First-principles data

## CoTeO4 [P2_1/c, no. 14]
r2SCAN+rVV10 results
maximum atomic magnetic moment μ_max: 2.56 Bohr magnetons
saturation magnetization: 0.00 T
E(lowest non-FM order) − E(FM): -25 meV per magnetic atom

## U2TeSe2 [Pnma, no. 62]
r2SCAN+rVV10 results
maximum atomic magnetic moment μ_max: 2.68 Bohr magnetons
saturation magnetization: 0.00 T
absolute spin polarisation at the Fermi level: 0.0 %
E(lowest non-FM order) − E(FM): -10 meV per magnetic atom

## MnRhGe [Pnma, no. 62]
r2SCAN+rVV10 results
maximum atomic magnetic moment μ_max: 3.86 Bohr magnetons
saturation magnetization: 1.03 T
absolute spin polarisation at the Fermi level: 1 %
E(lowest non-FM order) − E(FM): 31 meV per magnetic atom

## Al5CrO6(OH)6 [Pm, no. 6]
r2SCAN+U results
maximum atomic magnetic moment μ_max: 2.42 Bohr magnetons
saturation magnetization: 0.00 T
E(lowest non-FM order) − E(FM): -2 meV per magnetic atom

## CuHgO2 [P21/c]
r2SCAN+rVV10 results
maximum atomic magnetic moment μ_max: 0.61 Bohr magnetons
saturation magnetization: 0.00 T
E(lowest non-FM order) − E(FM): -21 meV per magnetic atom

## O3-LiVO2
r2SCAN+rVV10 results
maximum atomic magnetic moment μ_max: 1.39 Bohr magnetons
saturation magnetization: 0.00 T

## Mn2TiMoO6 [R3, no. 146]
r2SCAN+U results
remark: the magnetic order is undecided
maximum atomic magnetic moment μ_max: 4.16 Bohr magnetons
saturation magnetization: 0.00 T
E(lowest non-FM order) − E(FM): -50 meV per magnetic atom

## TiCoGe [F-43m]
r²SCAN results
remark: the magnetic order is undecided
maximum atomic magnetic moment μ_max: 0.45 Bohr magnetons
saturation magnetization: 0.26 T
absolute spin polarisation at the Fermi level: 89 %
E(lowest non-FM order) − E(FM): 3 meV per magnetic atom

## ThFeC [P4_2/mmc, no. 131]
r²SCAN results
maximum atomic magnetic moment μ_max: 2.00 Bohr magnetons
absolute spin polarisation at the Fermi level: 0.0 %

## potassium hexaiodorhenate(IV) (K2ReI6) [Fm-3m, no. 225]
r2SCAN+rVV10 results
maximum atomic magnetic moment μ_max: 2.10 Bohr magnetons
saturation magnetization: 0.00 T
E(lowest non-FM order) − E(FM): -25 meV per magnetic atom

## K2FeO3 [Cmcm, no. 63]
r2SCAN+U results
remark: the magnetic order is undecided
maximum atomic magnetic moment μ_max: 3.13 Bohr magnetons
saturation magnetization: 0.00 T
E(lowest non-FM order) − E(FM): -0.5 meV per magnetic atom

## Ni4PdO5 [R-3m, no. 166]
r2SCAN+U results
maximum atomic magnetic moment μ_max: 1.66 Bohr magnetons
saturation magnetization: 0.00 T

## Ba7Rh13 [P-3m1, no. 164]
r²SCAN results
maximum atomic magnetic moment μ_max: 0.39 Bohr magnetons
saturation magnetization: 0.00 T
absolute spin polarisation at the Fermi level: 0.0 %
E(lowest non-FM order) − E(FM): -4 meV per magnetic atom

## tolbachite (cupric chloride)
r2SCAN+D4 results
maximum atomic magnetic moment μ_max: 0.57 Bohr magnetons
saturation magnetization: 0.00 T
E(lowest non-FM order) − E(FM): -11 meV per magnetic atom
measured: ordered moment = 0.5 μB (monoclinic layered, for Cu, 2 K, neutron powder diffraction)

## NpSeS [Cmcm, no. 63]
r²SCAN results
maximum atomic magnetic moment μ_max: 3.51 Bohr magnetons
saturation magnetization: 0.61 T
absolute spin polarisation at the Fermi level: 92 %

## BaCuMn2O6 [C2/m, no. 12]
GGA-PBE results
maximum atomic magnetic moment μ_max: 2.37 Bohr magnetons
saturation magnetization: 0.00 T
E(lowest non-FM order) − E(FM): -21 meV per magnetic atom

## TcCl3 [P-62m]
r2SCAN+rVV10 results
maximum atomic magnetic moment μ_max: 0.94 Bohr magnetons
saturation magnetization: 0.00 T

## FeCo2Be [P4/mmm]
r²SCAN results
maximum atomic magnetic moment μ_max: 2.95 Bohr magnetons
saturation magnetization: 0.00 T
absolute spin polarisation at the Fermi level: 0.0 %
E(lowest non-FM order) − E(FM): -17 meV per magnetic atom

## Co2IrH5 [P1]
r²SCAN results
maximum atomic magnetic moment μ_max: 1.73 Bohr magnetons
saturation magnetization: 0.00 T
absolute spin polarisation at the Fermi level: 0.0 %
E(lowest non-FM order) − E(FM): -25.3 meV per magnetic atom

## 1T-lithium vanadium disulfide
r²SCAN results
maximum atomic magnetic moment μ_max: 1.62 Bohr magnetons
saturation magnetization: 0.00 T
absolute spin polarisation at the Fermi level: 0.0 %
E(lowest non-FM order) − E(FM): -48 meV per magnetic atom

## VMnFe2Sb2 [P-4m2, no. 115]
r2SCAN+rVV10 results
maximum atomic magnetic moment μ_max: 3.85 Bohr magnetons
saturation magnetization: 0.23 T
absolute spin polarisation at the Fermi level: 98 %

## BaNiO2 [Fdd2, no. 43]
r²SCAN results
maximum atomic magnetic moment μ_max: 1.49 Bohr magnetons
saturation magnetization: 0.00 T
E(lowest non-FM order) − E(FM): -17 meV per magnetic atom

## V5Mn4Sn [P4/mmm]
r²SCAN results
maximum atomic magnetic moment μ_max: 2.95 Bohr magnetons
saturation magnetization: 0.11 T
absolute spin polarisation at the Fermi level: 7 %

## cobalt dichloride (CoCl2) [I-42d, no. 122]
r2SCAN+rVV10 results
maximum atomic magnetic moment μ_max: 2.44 Bohr magnetons
saturation magnetization: 0.00 T
E(lowest non-FM order) − E(FM): -33 meV per magnetic atom
measured: CoCl2 (R-3m): ordered moment = 3.15 μB (for Co, 4.2 K)

## YMoO3 [R3c, no. 161]
r2SCAN+U results
maximum atomic magnetic moment μ_max: 1.70 Bohr magnetons
saturation magnetization: 0.00 T
E(lowest non-FM order) − E(FM): -48 meV per magnetic atom

## La2Mn2O3Se2 [I4/mmm, no. 139]
r²SCAN results
maximum atomic magnetic moment μ_max: 3.92 Bohr magnetons
saturation magnetization: 0.00 T
E(lowest non-FM order) − E(FM): -172 meV per magnetic atom
measured: ordered moment = 4.5 μB (tetragonal layered, for Mn, neutron powder diffraction)

## Cu2NiO3 [C2/c, no. 15]
r²SCAN results
maximum atomic magnetic moment μ_max: 1.54 Bohr magnetons
saturation magnetization: 0.00 T

## MnIr2 [Pnma]
r²SCAN results
maximum atomic magnetic moment μ_max: 3.39 Bohr magnetons
saturation magnetization: 0.00 T
absolute spin polarisation at the Fermi level: 0.0 %
E(lowest non-FM order) − E(FM): -270 meV per magnetic atom

## Ca2Mn3Fe [C2, no. 5]
r²SCAN results
maximum atomic magnetic moment μ_max: 4.09 Bohr magnetons
saturation magnetization: 0.00 T
absolute spin polarisation at the Fermi level: 0.0 %
E(lowest non-FM order) − E(FM): -162 meV per magnetic atom

## Rh2TaGa [Fm-3m, no. 225]
r²SCAN results
maximum atomic magnetic moment μ_max: 0.22 Bohr magnetons
saturation magnetization: 0.11 T
absolute spin polarisation at the Fermi level: 11 %
E(lowest non-FM order) − E(FM): 2 meV per magnetic atom

## NiReO4 [P2_1/c, no. 14]
r²SCAN results
maximum atomic magnetic moment μ_max: 1.55 Bohr magnetons
saturation magnetization: 0.25 T
absolute spin polarisation at the Fermi level: 72 %
E(lowest non-FM order) − E(FM): 19 meV per magnetic atom

## LiNbVF6 [P42nm]
r2SCAN+U results
maximum atomic magnetic moment μ_max: 2.25 Bohr magnetons
saturation magnetization: 0.00 T
E(lowest non-FM order) − E(FM): -6 meV per magnetic atom